Simulation summary

W$_3$TeS$_5$ in R3m, rhombohedral, (0001) face by r²SCAN → surface energy σ 0.05 J m-2
CsNbWO$_5$F$_2$ in Pmn2$_1$, orthorhombic by HSE06 → calculated band-gap energy 3.32 eV
Cu(NO3)2 in P-1, (010) surface by r²SCAN+U+rVV10 (remark: perhaps lowered by a distortion) → surface energy σ 0.18 J m-2
CsSc$_{17}$Hf$_8$Se$_{28}$S$_{14}$ in C2/m, monoclinic by r²SCAN+rVV10 → ρ 4.65 g/cm3, ΔE vs. competing phases 36 meV atom⁻¹, E$_{coh}$ per atom 5.47 eV per atom
KLi$_2$P in Pmmn, orthorhombic, (001) face by r²SCAN → ionization potential (IP) 1.90 eV
MnCrN$_2$ in P4/mmm, tetragonal by r²SCAN → B$_0$ 248 GPa
Mg$_3$Ni$_2$ in P-3m1, trigonal, (11-20) face, no spin by r²SCAN → surface energy σ 1.01 J m-2
CaAl$_3$ in Pm-3m, cubic, (210) face by r²SCAN (remark: perhaps lowered by a distortion) → surface energy σ 0.65 J m-2
ordered K$_{0.5}$Na$_{0.5}$BiTiO$_4$ in P2$_1$, monoclinic by r²SCAN+rVV10 → ρ 6.07 g/cm3, ΔE vs. competing phases 26 meV atom⁻¹, E$_{coh}$ per atom 5.20 eV per atom
In5Te in P-3m1, (01-12) surface by r²SCAN+rVV10 → surface energy σ 0.42 J m-2
NaGdGe$_{38}$Se$_8$S$_{32}$ in P-1, triclinic by r²SCAN → ρ 4.35 g/cm3, ΔE vs. competing phases 140 meV atom⁻¹, E$_{coh}$ per atom 3.58 eV per atom
Cr$_2$P in P2$_1$/m, monoclinic, (011) face by r²SCAN → WF 4.39 eV
Ru$_2$Si$_2$O$_9$ in Cm, monoclinic by r²SCAN+rVV10 → B$_0$ 62 GPa
Rb2PtI6 in Fm-3m by r²SCAN → V/N 40.9 Å³ per atom; vs experiment: volume 39.20 Å³/atom (diffraction)
Sc$_{12}$Co$_6$Bi in Im-3, cubic by r²SCAN → ρ 5.01 g/cm3, ΔE vs. competing phases 38 meV atom⁻¹, E$_{coh}$ per atom 4.42 eV per atom, N(E$_F$) 0.38 per eV per atom
LuHf$_2$ZrN$_5$ in Cm, monoclinic by DD-r²SCANH with spin-orbit coupling → calculated band-gap energy 2.98 eV
inverse Heusler Fe2CoSi in F-43m by r²SCAN → ΔE$_f$ -0.32 eV per atom
Sc$_4$ZrNb$_5$InC$_8$ in P2/m, monoclinic by r²SCAN → ρ 5.77 g/cm3, ΔE vs. competing phases 91 meV atom⁻¹, E$_{coh}$ per atom 6.85 eV per atom, N(E$_F$) 0.47 per eV per atom
Mo$_{13}$N$_{24}$ in P-6m2, hexagonal by r²SCAN+rVV10 → ΔE$_f$ -0.50 eV per atom
Re$_7$CN$_2$ in P-6m2, hexagonal by r²SCAN → ρ 18.15 g/cm3, ΔE vs. competing phases 61 meV atom⁻¹, E$_{coh}$ per atom 7.03 eV per atom, N(E$_F$) 0.62 per eV per atom
Zr$_6$TlAl$_6$C$_9$Sb$_2$ in R-3m, rhombohedral, no spin by r²SCAN+rVV10 → ρ 5.98 g/cm3, E$_{coh}$ per atom 6.28 eV per atom, N(E$_F$) 0.183 per eV per atom
V$_2$TeO$_7$ in P2$_1$2$_1$2$_1$, orthorhombic by r²SCAN → hole polaron level depth (ε$_{pol}$ − E$_{VBM}$) 2.25 eV, self-trapping energy E$_{ST}$ of a hole 1.02 eV
ZrTaGa4 in C2/m by r²SCAN → B$_0$ 127 GPa
ZrSn2 in P6222 by HSE06 → ΔE$_f$ -0.47 eV per atom